Formula & Space group & System & Functional & Remark & Result & experimental value \\
\hline
TaSiC2 & P3m1 & +2.25% uniaxial strain along [0001] & GGA-PBE & - & mean transverse strain -0.452 % & - \\
Ba2Mn3As2O2 & I-4m2 & - & GGA-PBEsol & doubtful & spin polarisation near the Fermi level -40.60 % & - \\
Hf1 O4 Sn1 & P$\bar{4}$m2, #115 & - & vdW-DF-cx & without LO-TO splitting & highest zone-center phonon frequency 686 cm-1 & - \\
CaSrSn2O6 & I-42m & - & HSE06@PBE & - & calculated band gap 3.3 eV & - \\
N2 O1 Si1 Sn1 & Cc, #9 & - & GGA-PBEsol & - & shear modulus (Hill average) 48.54 GPa; Young's modulus (Hill average) 118.2 GPa; Poisson's ratio (Hill average) 0.217; longitudinal speed of sound in a polycrystal 5.619 km/s; transverse speed of sound in a polycrystal 3.378 km/s & - \\
AlPO4 & I-4 & - & GLLB-SC & doubtful & hole mass (harmonic mean over directions) 3.433 m_e & - \\
TiWCSi & R3m & - & PET-OMat-S (machine-learned potential) & - & elastic constant C11 224.2 GPa; elastic constant C12 123.2 GPa; elastic constant C13 159.3 GPa; elastic constant C33 257.1 GPa; elastic constant C44 -16.74 GPa & - \\
Ge1 O4 Si1 & P2$_{1}$2$_{1}$2, #18 & - & GGA-PBEsol & - & lattice constant a 4.198 Å; lattice constant b 4.645 Å; lattice constant c 5.205 Å; density 5.389 g/cm³; mean distance to the nearest neighbour 1.807 Å & - \\
Mo2 Ni1 & P$\bar{3}$m1, #164 & lattice fixed to that of NiAl$_{2}$ & r²SCAN & - & density of states within about 0.2 eV of the Fermi level 1.049 states/eV per atom & - \\
BaSrMg4Sb4 & P-3m1 & - & revPBE & - & hole mass (harmonic mean over directions) 0.234 m_e & - \\
C5 Nb2 Si3 & R3m, #160 & under 6 GPa pressure & LDA & - & density of states within about 0.2 eV of the Fermi level 0.242 states/eV per atom & - \\
Au1 Li2 Sn1 & F$\bar{4}$3m, #216 & - & LDA & - & volume 16 Å³/atom & volume = 16.68 Å³/atom (diffraction) \\
Cd1 Te3 Zn2 & I$\bar{4}$m2, #119 & shear strain of +3% between the [001] and [110] directions & GGA-PBE & - & lowest optical phonon at the zone centre (negative if imaginary) 40.03 cm⁻¹ & - \\
LaFe2GeSi & P4/nmm & - & GGA-PBE & - & volume 17 Å³/atom & - \\
B2 ZrRu & - & (001)-plane biaxial strain: +2.4%, cell clamped out of plane & r²SCAN & - & lowest optical phonon at the zone centre (negative if imaginary) 166.0 cm⁻¹ & - \\
Co1 Fe2 Ga9 Tm2 & Cmcm, #63 & - & GGA-PBE & - & volume 16 Å³/atom & - \\